Computed values

r²SCAN+rVV10 predicts that SrLaAgS3 (space group P21/m) (remark: without LO-TO splitting) has a top zone-centre optical mode of 299 cm^-1.
r2SCAN meta-GGA predicts that SrCa(SO4)2 (space group P-3m1) (remark: has imaginary modes; without LO-TO splitting) has a top zone-centre optical mode of 1202 cm^-1.
r2SCAN meta-GGA gives Sr2PN3 (space group Cmce) (remark: without LO-TO splitting) a top zone-centre optical mode of 1002 cm^-1.
r²SCAN+U predicts that CaCoSi2O6 pyroxene (remark: without LO-TO splitting) has a top zone-centre optical mode of 1049 cm^-1.
r2SCAN meta-GGA predicts that spinel Zr3N4 (remark: without LO-TO splitting) has a top zone-centre optical mode of 785 cm^-1.
r²SCAN+rVV10 predicts that GaAlSe3 (space group Cmc21) (remark: without LO-TO splitting) has a top zone-centre optical mode of 339 cm^-1.
r2SCAN meta-GGA gives LiBeBO3 (space group P-1) (remark: without LO-TO splitting) a top zone-centre optical mode of 1337 cm^-1.
r2SCAN meta-GGA gives Mg2ZnMoN4 (space group I-42m) (remark: without LO-TO splitting) a top zone-centre optical mode of 866 cm^-1.
r²SCAN+rVV10 gives In4SnSe8 (space group R3m) (remark: without LO-TO splitting) a top zone-centre optical mode of 220 cm^-1.
r²SCAN+rVV10 gives VSe4 (space group C2/c) (remark: without LO-TO splitting) a top zone-centre optical mode of 343 cm^-1.
r2SCAN meta-GGA gives InAl2N3 (space group Cc) (remark: without LO-TO splitting) a top zone-centre optical mode of 737 cm^-1.
r2SCAN meta-GGA predicts that MgCu4In (space group F-43m) (remark: without LO-TO splitting) has a top zone-centre optical mode of 306 cm^-1.
r2SCAN meta-GGA predicts that Cu4FeGe2S7 (space group C2) (remark: without LO-TO splitting) has a top zone-centre optical mode of 391 cm^-1.
r²SCAN+U gives MgMnSbO6 (space group P-31c) (remark: without LO-TO splitting) a top zone-centre optical mode of 668 cm^-1.
r²SCAN+rVV10 predicts that YAgTe2 (space group P-421m) (remark: without LO-TO splitting) has a top zone-centre optical mode of 165 cm^-1.
r2SCAN meta-GGA predicts that CuCrGeS4 (space group Imma) (remark: without LO-TO splitting) has a top zone-centre optical mode of 393 cm^-1.
r²SCAN+U predicts that LiMnF4 (space group P21/c) (remark: without LO-TO splitting) has a top zone-centre optical mode of 624 cm^-1.
r²SCAN+U predicts that GaTiF6 (space group P-1) (remark: without LO-TO splitting) has a top zone-centre optical mode of 648 cm^-1.
r²SCAN+rVV10 gives CaY2S4 (space group Fd-3m) (remark: without LO-TO splitting) a top zone-centre optical mode of 329 cm^-1.
r2SCAN meta-GGA gives Be2Ge2As3P (space group C2) (remark: without LO-TO splitting) a top zone-centre optical mode of 570 cm^-1.
r2SCAN meta-GGA predicts that eta-AuSn4 (space group Ccce) (remark: without LO-TO splitting) has a top zone-centre optical mode of 137 cm^-1.
r2SCAN meta-GGA predicts that MgAu2O4 (space group I41/a) (remark: has imaginary modes; without LO-TO splitting) has a top zone-centre optical mode of 626 cm^-1.
r2SCAN meta-GGA predicts that FeZr2S4 (space group Cm) (remark: without LO-TO splitting) has a top zone-centre optical mode of 391 cm^-1.
r²SCAN+rVV10 predicts that Cs3Rb2NpS6 (space group C2/m) (remark: without LO-TO splitting) has a top zone-centre optical mode of 337 cm^-1.
r2SCAN meta-GGA predicts that Ba3CdTa2O9 (space group P-3m1) (remark: without LO-TO splitting) has a top zone-centre optical mode of 829 cm^-1.
r2SCAN meta-GGA gives YCu6O8Br (space group Fm-3m) (remark: without LO-TO splitting) a top zone-centre optical mode of 583 cm^-1.
r2SCAN meta-GGA gives ZnSeO4·H2O (space group C2/c) (remark: without LO-TO splitting) a top zone-centre optical mode of 3293 cm^-1.
r²SCAN+rVV10 gives michenerite (BiPdTe) (remark: without LO-TO splitting) a top zone-centre optical mode of 162 cm^-1.
r2SCAN meta-GGA gives Ca11(CN2)2N6 (space group P42/mnm) (remark: without LO-TO splitting) a top zone-centre optical mode of 2090 cm^-1. When Ca11(CN2)2N6 (P42/mnm) is measured, the highest zone-centre phonon is 2008 cm⁻¹ (powder, IR absorption).
r2SCAN meta-GGA predicts that CuGaZrSe3 (space group Cmcm) (remark: has imaginary modes; without LO-TO splitting) has a top zone-centre optical mode of 232 cm^-1.
r²SCAN+U predicts that Ni2FeAsO6 (space group R3) (remark: without LO-TO splitting) has a top zone-centre optical mode of 714 cm^-1.
r2SCAN meta-GGA predicts that Ba2LaNbO6 (space group Pn-3) (remark: has imaginary modes; without LO-TO splitting) has a top zone-centre optical mode of 776 cm^-1.